HgK2SeTe (#11), Sb dopant on a Se site, 1 in 6 by r2SCAN+rVV10 -> total spin moment per cell 1 Bohr magnetons, largest atomic spin magnetic moment 0.363 Bohr magnetons
Cs2TeO2F4 (#12), N dopant on an O site, 1 in 8 by GGA-PBEsol -> total spin moment per cell 1 Bohr magnetons, largest atomic spin magnetic moment 0.711 Bohr magnetons
Ruddlesden–Popper Ti2Sr3O7, Co dopant on a Ti site, 1 in 4 by GAM (remark: doubtful: the moment doesn't fit the electron count, so bands are partly filled on this k-mesh) -> total spin moment per cell 1.128 Bohr magnetons, largest atomic spin magnetic moment 0.960 Bohr magnetons
Ga3Al4P6As (R3m), Pb substituting for Ga (next to 4 P), 1 in 9 by DFT-LDA (remark: doubtful) -> total spin moment per cell 0.002 Bohr magnetons, largest atomic spin magnetic moment 0.000 Bohr magnetons
CdBa2Se2F2 (#115), neutral Ba vacancy, 28-atom cell by r²SCAN (remark: doubtful) -> total spin moment per cell 0.418 Bohr magnetons, largest atomic spin magnetic moment 0.073 Bohr magnetons
MgLi2Cl4 (#65), Sb dopant on a Mg site, 1 in 4 by BEEF-vdW -> total spin moment per cell 0.998 Bohr magnetons, largest atomic spin magnetic moment 0.356 Bohr magnetons
NiMnAc2O6 (#12), Zn dopant on a Mn site, 1 in 4 by GGA-PBEsol -> total spin moment per cell 15 Bohr magnetons, largest atomic spin magnetic moment 2.707 Bohr magnetons
BaSr2Sc2O6 (I4/mmm), neutral Sc-on-Sr antisite, 33-atom cell by HSE (remark: doubtful) -> total spin moment per cell 0.000 Bohr magnetons, largest atomic spin magnetic moment 0.035 Bohr magnetons
SnFe5 (#164), neutral Sn on the Fe site (next to 8 Fe and 3 Sn), 36-atom cell by HSE (remark: doubtful) -> total spin moment per cell 79.77 Bohr magnetons
InAl3Te4 (P63mc), Si substituting for Al (site 2 of 3), 1 in 18 by DFT-LDA (remark: doubtful) -> total spin moment per cell 0.153 Bohr magnetons, largest atomic spin magnetic moment 0.006 Bohr magnetons
hexagonal close-packed Ni by OFR2 -> total spin moment per cell 23.51 Bohr magnetons, largest atomic spin magnetic moment 0.660 Bohr magnetons; vs experimental value: Ni (Fm-3m): ordered moment = 0.62 μB (for Ni, neutron scattering)
VHfO4 (#12), Bi dopant on a vanadium site, 1 in 6 by r²SCAN -> total spin moment per cell 4 Bohr magnetons, largest atomic spin magnetic moment 0.803 Bohr magnetons
β-V2O5, Li dopant on a vanadium site (4-fold site), 1 in 8 by r2SCAN+rVV10 -> total spin moment per cell 4 Bohr magnetons, largest atomic spin magnetic moment 1.264 Bohr magnetons
In8P3As4Sb (#160), neutral P vacancy (site 1 of 3), 48-atom cell by HISS (remark: doubtful) -> total spin moment per cell 0.291 Bohr magnetons, largest atomic spin magnetic moment 0.051 Bohr magnetons
X2-Y2SiO5 (#15), Sr dopant on an Y site (6-fold site), 1 in 8 by GGA-PBEsol -> total spin moment per cell 1 Bohr magnetons, largest atomic spin magnetic moment 0.389 Bohr magnetons
SrO2 (#63), La dopant on a Sr site, 1 in 12 by WC -> total spin moment per cell 1 Bohr magnetons, largest atomic spin magnetic moment 0.348 Bohr magnetons
SnZnMgO4 (#74), neutral Mg on the Sn site, 28-atom cell by DFT-LDA (remark: doubtful: the moment doesn't fit the electron count, so bands are partly filled on this k-mesh) -> total spin moment per cell 0.983 Bohr magnetons, largest atomic spin magnetic moment 0.141 Bohr magnetons
CsRbHgTe (F-43m), neutral Te-on-Hg antisite, 32-atom cell by r²SCAN -> total spin moment per cell 2 Bohr magnetons
MgO2 (Pa-3), Br substituting for Mg, 1 in 8 by LAK -> total spin moment per cell 3 Bohr magnetons, largest atomic spin magnetic moment 1.173 Bohr magnetons
MgCd2Te3 (P3m1), Bi substituting for Te (site 3 of 6), 1 in 18 by HSEsol (remark: doubtful) -> total spin moment per cell 0.000 Bohr magnetons, largest atomic spin magnetic moment 0.000 Bohr magnetons
Al2Ru (#139), Pd dopant on an Al site, 25% Pd by revM06 (remark: doubtful) -> total spin moment per cell 0.037 Bohr magnetons, largest atomic spin magnetic moment 0.029 Bohr magnetons
PtSr2H4 (#139), neutral H vacancy (1-fold site), 35-atom cell by r2SCAN+rVV10 -> total spin moment per cell 1 Bohr magnetons, largest atomic spin magnetic moment 0.097 Bohr magnetons
VBaF6 (#166), In dopant on a vanadium site, 12.5% In by r2SCAN+D3(BJ)-ATM -> total spin moment per cell 6 Bohr magnetons, largest atomic spin magnetic moment 0.733 Bohr magnetons
MgMnSe2O8 (I-4m2), neutral O vacancy (site 2 of 2), 36-atom cell by GGA-PBEsol -> total spin moment per cell 15 Bohr magnetons, largest atomic spin magnetic moment 4.450 Bohr magnetons
LaHfNO2 (I212121), neutral La vacancy, 30-atom cell by GGA-PBEsol -> total spin moment per cell 3 Bohr magnetons, largest atomic spin magnetic moment 0.369 Bohr magnetons
Al2GaP2As (#119), Pb dopant on an Al site, 10% Pb by r2SCAN+rVV10 -> total spin moment per cell 1 Bohr magnetons, largest atomic spin magnetic moment 0.136 Bohr magnetons
Ir13Fe3 (#38), neutral Ir vacancy (site 2 of 7), 32-atom cell by r²SCAN (remark: doubtful) -> total spin moment per cell 19.29 Bohr magnetons
Zn3Mg4O7 (#160), N dopant on an O site (site 5 of 7), 4.76% N by r²SCAN -> total spin moment per cell 1 Bohr magnetons, largest atomic spin magnetic moment 0.442 Bohr magnetons
CdCs2S2 (#72), P dopant on a S site, 1 in 12 by r²SCAN -> total spin moment per cell 1 Bohr magnetons, largest atomic spin magnetic moment 0.544 Bohr magnetons
AgRb5O2Te (#123), Zn dopant on an Ag site, 1 in 4 by r²SCAN -> total spin moment per cell 0.926 Bohr magnetons, largest atomic spin magnetic moment 0.023 Bohr magnetons
PdFr2Br6 (#225), Cu dopant on a Pd site, 1 in 4 by r²SCAN (remark: doubtful: the moment doesn't fit the electron count, so bands are partly filled on this k-mesh) -> total spin moment per cell 1.771 Bohr magnetons, largest atomic spin magnetic moment 0.512 Bohr magnetons
LuGe2TaO8 (#82), neutral Ge vacancy (site 1 of 2), 24-atom cell by GGA-PBEsol -> total spin moment per cell 4 Bohr magnetons, largest atomic spin magnetic moment 0.647 Bohr magnetons